Calculated properties

PBEsol predicts that Ba2YCu3O8 (P4/mmm) (+1.5% biaxial strain in the (100) plane) has a mean atomic volume of 12.3 Å3/atom.
MACE-MPA-0 (machine-learned potential) gives Bi$_2$CaCu$_2$O$_8$Sr$_2$ (I4/mmm, #139) (remark: doubtful: it includes the strain energy of another functional's geometry) a formation energy of -1.80 eV atom⁻¹.
PBE+rVV10L gives Cu2Sb (P4/nmm) a computed band-gap energy of 0.00 eV. When it is measured, the band gap is 0 eV (a metal, no gap).
PBE+D3(BJ) gives Ga$_6$S$_5$Se (Cm, #8) (biaxially strained by +3% in the (100) plane) (remark: doubtful) an E$_{strain}$ of 7.449 meV atom⁻¹.
PBEsol gives MoSi$_4$Ti$_2$Zr (Pmmm, #47) a formation energy of -0.48 eV atom⁻¹.
mBJ predicts that ordered In$_{0.25}$Ga$_{0.75}$Sb (P$\bar{4}$3m, #215) (biaxially strained by -2.25% in the (111) plane) has a computed minimum direct energy gap of 0.372 eV. Experiment gives unstrained In0.25Ga0.75Sb (alloy, F-43m) a band gap of 0.5 eV (polycrystal, 300 K, electrical and optical).
r2SCAN gives HfO$_6$Pb$_2$Zr (P4/mmm, #123) (remark: doubtful) a CBM effective mass of 0.29 m₀.
PBE+D3(BJ) gives MoS$_2$Se$_2$W (P$\bar{6}$m2, #187) (ε$_{biax}$ = +3% in the (0001) plane, all other strains zero) an E$_{strain}$ of 25.36 meV atom⁻¹ and a ⟨σ$_∥$⟩ (tension positive) of 7.007 GPa.
PBE predicts that a sheet of ordered Hf$_{0.75}$Ti$_{0.25}$S$_2$ (in-plane ε$_{xx}$ = ε$_{yy}$ = -2%) has an electron affinity (EA) of 5.57 eV.
PBEsol predicts that Ag$_3$Br$_2$Cl (P$\bar{6}$m2, #187) has a ⟨d$_{NN}$⟩ of 2.793 Å, a cell parameter a of 3.989 Å, a c-axis length of 9.725 Å and an average Ag-site bond length (6 nearest neighbors) of 2.818 Å.
PBE predicts that ordered Cd$_{0.2}$Zn$_{0.8}$Te (I$\bar{4}$m2, #119) (uniaxial strain ∥ [001]: +0.5%) has a computed minimum direct energy gap of 1.245 eV.
r2SCAN gives ZrPtSi (F-43m) a formation energy of -1.14 eV atom⁻¹.
HSE06 gives Hf$_2$KLaO$_6$ (P4/mmm, #123) a computed band-gap energy of 5.04 eV.
PBEsol gives CuAlO2 (P4mm) a formation energy of -1.33 eV atom⁻¹.
MACE-MPA-0 (machine-learned potential) gives Nb$_3$Si$_3$W$_2$ (P6$_3$/mcm, #193) a bulk modulus B of 230 GPa.
r2SCAN predicts that ordered Zr$_{0.5}$Ti$_{0.5}$Si$_2$ (C2/m, #12) (biaxially strained by +0.5% in the (010) plane) has a mean atomic volume of 15.6 Å3/atom.
PBE predicts that Cl$_3$PY$_2$ (P4/mmm, #123) (biaxially strained by -4.5% in the (100) plane) has a mean atomic volume of 25.1 Å3/atom.
PBE+D3(BJ) predicts that SiZr2GeO8 (Pmm2) (at 1 GPa) has a longest Zr bond length in the first coordination shell of 2.013 Å and a (V − V$_0$)/V$_0$ of -1.276 %.
PBE predicts that W3MoSe5Te3 (Pm) (+1.8% shear strain between [010] and [001]) has a computed band-gap energy of 0.72 eV.
HSE06@PBE gives a sheet of GeSb$_2$SeTe$_3$ a computed minimum direct energy gap of 1.016 eV.
PBEsol gives AsCr$_2$ (P4/nmm, #129) (remark: doubtful) a mean atomic volume of 12.8 Å3/atom. In experiments on it, the volume is 13.64 Å³/atom (diffraction).
vdW-DF-C09 predicts that Nb$_2$O$_6$SnSr (P4/mmm, #123) has a formation energy of -2.70 eV atom⁻¹.
MACE-MPA-0 (machine-learned potential) gives Ni2TlAl (P4/mmm) a G$_{VRH}$ of 40.65 GPa, a VRH Young's modulus of 110.2 GPa, an elastic modulus C$_{11}$ of 187.2 GPa, an elastic modulus C$_{12}$ of 64.85 GPa, an elastic modulus C$_{13}$ of 121.2 GPa and an elastic modulus C$_{33}$ of 167.4 GPa.
r2SCAN gives CaO$_2$STi (P3m1, #156) (remark: doubtful) a CBM effective mass of 1.92 m₀.